Within DFT-PBE, Pb2AlNbO6 (space group P4/mmm) (-1% biaxial strain in the (001) plane) is found to have a calculated band gap of 1.01 eV.
A 2D sheet of ScInSb$_{2}$Te$_{6}$ was studied in DFT (LDA), where its formation energy equals -0.38 eV/atom.
Sb$_{2}$WO$_{6}$ (space group No. 41) was studied in DFT-PBEsol (remark: doubtful), where its electron effective mass equals 1.26 m_e.
Cd$_{2}$Hg$_{2}$Se$_{3}$Te (space group No. 6) was studied in Stillinger-Weber (force field), where its shear modulus (Hill average) equals 22.31 GPa and its Young's modulus (Hill average) equals 58.20 GPa.
Within DFT-PBEsol, a 2D sheet of tin disulfide is found to have an ionization potential of 6.75 eV.
Within SevenNet-0 (machine-learned potential), Co$_{2}$Br$_{3}$I (space group No. 187) is found to have a bulk modulus of 31 GPa.
Within rev-vdW-DF2, CdPbO2 (space group P4mm) is found to have a calculated smallest direct gap of 1.581 eV.
Within DFT-PBEsol, Ca$_{5}$CdO$_{6}$ (space group No. 8) (-1.5% uniaxial strain along [100]) is found to have a longest distance from Ca to its first shell of neighbours of 2.381 Å and a mean transverse strain of 0.464 %.
SnPb$_{2}$Ge$_{3}$ (space group No. 119) was studied in PET-OMat-S (machine-learned potential), where its shear modulus (Hill average) equals 21.76 GPa, its Young's modulus (Hill average) equals 55.33 GPa, its elastic constant C11 equals 73.59 GPa, its elastic constant C12 equals 16.92 GPa, its elastic constant C13 equals 30.99 GPa and its elastic constant C33 equals 58.05 GPa.
Within DFT-PBE, a 2D sheet of ZrSeTe (on the lattice of TiSeTe) is found to have a density of states within about 0.2 eV of the Fermi level of 0.383 states/eV per atom.
Within DFT-PBEsol, Hf3S2Se2Te2 (space group C2/m) (remark: doubtful) is found to have a density of states within about 0.2 eV of the Fermi level of 0.115 states/eV per atom.
Nd2NiO4 (space group I4/mmm) (at 3 GPa) was studied in DFT-PBE (remark: not the ground state), where its lattice constant a equals 3.762 Å, its lattice constant c equals 12.39 Å, its density equals 7.786 g/cm³, its mean distance to the nearest neighbour equals 2.087 Å, its shortest distance from Nd to its first shell of neighbours equals 2.275 Å and its longest distance from Nd to its first shell of neighbours equals 2.706 Å. In experiments on Nd2NiO4 (K2MgF4 type, I4/mmm) at ambient pressure, a = 3.81, c = 12.31 Å.
Pd$_{3}$Ni$_{5}$ (space group No. 6) (+2.4% biaxial strain in the (001) plane, other dimensions held) was studied in DFT-PBEsol, where its mean distance to the nearest neighbour equals 2.504 Å, its shortest distance from Pd to its first shell of neighbours equals 2.559 Å and its longest distance from Pd to its first shell of neighbours equals 2.801 Å.
TiGe (space group No. 194) was studied in DFT-PBEsol (remark: without LO-TO splitting), where its highest zone-center phonon equals 332 cm-1.
Within non-SCC DFTB (tight binding), beta-quartz silica (-1.2% uniaxial strain along [1-100]) is found to have a volume of 13.0 Å³/atom. In experiments on unstrained SiO2 (P6222), the volume is 13.23 Å³/atom (diffraction).
Within PET-MAD-S 1.6 (machine-learned potential), KSr$_{2}$AsI$_{2}$ (space group No. 187) is found to have a lowest optical phonon at the zone centre (negative if imaginary) of 43.39 cm⁻¹.
Within DFT-PBE, WMo$_{3}$N$_{4}$ (space group No. 187) (remark: doubtful: it includes the strain energy of another functional's geometry) is found to have a formation energy of -0.32 eV/atom.
Within DFT-PBE, Sr2HfZrO6 (space group I4/m) (-1% biaxial strain in the (001) plane) is found to have a volume of 13.8 Å³/atom.
Within PBE+U, Cr$_{3}$Co$_{2}$ZnO$_{8}$ (space group No. 166) is found to have a magnetic moment of 0.14 μB/atom.
Within DFT (LDA), Mg$_{3}$ZnO$_{4}$ (space group No. 221) (at 5 GPa) is found to have a static dielectric constant of 11.4.
Within DFT (r2SCAN), PtNi$_{2}$Al$_{3}$ (space group No. 42) (-1.2% uniaxial strain along [100]) is found to have a longest distance from Al to its first shell of neighbours of 2.470 Å and a mean transverse strain of 0.318 %.
Within DFT-PBEsol, Al$_{7}$Ga$_{2}$P$_{3}$As$_{6}$ (space group No. 8) (-4.5% uniaxial strain along [100], other dimensions held) is found to have a mean distance to the nearest neighbour of 2.366 Å, a shortest distance from As to its first shell of neighbours of 2.387 Å and a longest distance from As to its first shell of neighbours of 2.432 Å.
RbLaAsCl (space group R3m) (+1% biaxial strain in the (0001) plane) was studied in DFT-PBEsol, where its strain normal to the (0001) plane equals -0.898 %.
Nb$_{2}$IrCo$_{5}$ (space group No. 38) was studied in DFT (LDA), where its formation energy equals -0.30 eV/atom.